Formula; Space group; System; experiment; Method; Volume [A^3/atom]
wurtzite aluminum nitride; P63mc; -0.5% strain applied along the [0001] axis; unstrained AlN (P63mc): volume 10.43 Å³/atom (diffraction); PBEsol; 10.4
monoclinic Pb5Se4Te; C2/m; -0.75% strain applied along the [001] axis; -; SevenNet-0 (machine-learned potential); 31.1
monoclinic calcium stannate; C2/m; -; CaSnO3 (Pm-3m): volume 10.97 Å³/atom (diffraction); PBEsol; 13.7
MoCo4; I4/m; -; -; PBEsol; 11.1
rhombohedral Tb2B; R-3m; -; -; HSE06; 25.4
triclinic Mg2Au4Se3S5; P1; -; -; HSE06; 20.4
fluorite-type AuIn2; -; +0.5% isotropic strain within the (110) plane; unstrained AuIn2 (Fm-3m): volume 22.91 Å³/atom (diffraction); PBEsol; 23.4
orthorhombic BaAu2P4; Fddd; +1% isotropic strain within the (010) plane; unstrained BaAu2P4 (Fddd): volume 22.54 Å³/atom (293 K, diffraction); PBEsol; 22.1
orthorhombic La2PdZn; Amm2; -; -; r2SCAN; 26.7
rhombohedral InGa6P5As2; R3m; -; -; r2SCAN; 21.7
orthorhombic Sc2Ga3N5; Imm2; -; -; MACE-MPA-0 (machine-learned potential); 12.8
rhombohedral GeSi11C2; R3m; -0.8% strain applied along the [0001] axis; -; r2SCAN; 17.4
cubic MgYIr4; F-43m; -; -; PET-OMat-S (machine-learned potential); 17.5
monoclinic CrW2CN2; C2; at 5 GPa; -; HSE06; 9.6
trigonal Li2TeI6; P-31m; -; -; r2SCAN+D3(BJ); 35.2
orthorhombic Mn2Fe2HfZrSi4; C222; -; -; r2SCAN+rVV10; 14.2
cubic CsKRbIrH6; F-43m; -; -; r2SCAN; 16.7
Rb2NaAsBr2Cl4; I4/mmm; -; -; PBEsol; 29.3
rhombohedral Ga2Al2P3Sb; R3m; -; -; HSE06; 22.5
orthorhombic WRu; Pmma; -; -; HSEsol+SOC; 14.3
ZnPd5As; P4/mmm; -; -; AM05; 15.1
LaAu2Si2; I4/mmm; -; volume 19.15 Å³/atom (diffraction); PET-OMat-S (machine-learned potential); 19.8
orthorhombic Pd2AuZn; Cmmm; -; -; MACE-MPA-0 (machine-learned potential); 15.6
tetragonal CaMnRhP2; I-4m2; -0.5% strain applied along the [100] axis; -; r2SCAN; 15.4
monoclinic TaMo5; P2/m; +1% strain applied along the [100] axis; -; EAM (force field); 16.0
monoclinic In3Al2As3P2; Cm; -; -; HSE06; 25.0
monoclinic Si6GeCSn4; C2; -; -; PET-OMat-S (machine-learned potential); 23.2
rhombohedral RbK4AuBi2; R-3m; -; -; vdW-DF-cx; 38.7
In2AlN3; P3m1; -1% uniaxial strain along [0001]; -; AM05; 13.7
rhombohedral In4AlP4Sb; R3m; -; -; r2SCAN; 26.4
trigonal TiSi4C5; P3m1; -; -; PBEsol; 10.8
orthorhombic TaNi5; Cmmm; -2.25% isotropic strain within the (001) plane; -; r2SCAN+rVV10; 11.2